First-principles data

1. Cu2AgNi (#139): DFT-PBE calculated band gap 0.00 eV
2. CrB-type CaSi, at 2 GPa: DFT-PBEsol largest Ca–ligand distance in the first coordination shell 3.830 Å, change in cell volume -3.248 %
3. antifluorite Na2Se: PBE+D3(BJ) mean atomic volume 25.6 Å^3/atom; vs lab value: volume 26.31 Å³/atom (diffraction)
4. ReC2 (#194), on the lattice of ReB2: DFT-r2SCAN average DOS within approximately ±0.2 eV of the Fermi level 0.574 states/eV per atom
5. anatase TiO2 (I41/amd): Buckingham (force field) wavenumber of the lowest-lying optical phonon at the Brillouin zone centre (negative if imaginary) 225.7 cm-1
6. MoTiN (#109), on the lattice of TiMoC: DFT-PBEsol (remark: doubtful) electron-phonon resistivity at 300 K 150.0 μΩ cm
7. half-Heusler NiScSb (#216), at 5 GPa: DFT-PBEsol (remark: doubtful: the gap is so narrow that the bands may be inverted) directional harmonic mean hole mass ⟨1/m_h*⟩⁻¹ 0.368 m_0
8. zinc-blende ZnO: DFT-PBEsol calculated band gap 0.58 eV; vs lab value: band gap 3.27 eV (zinc blende)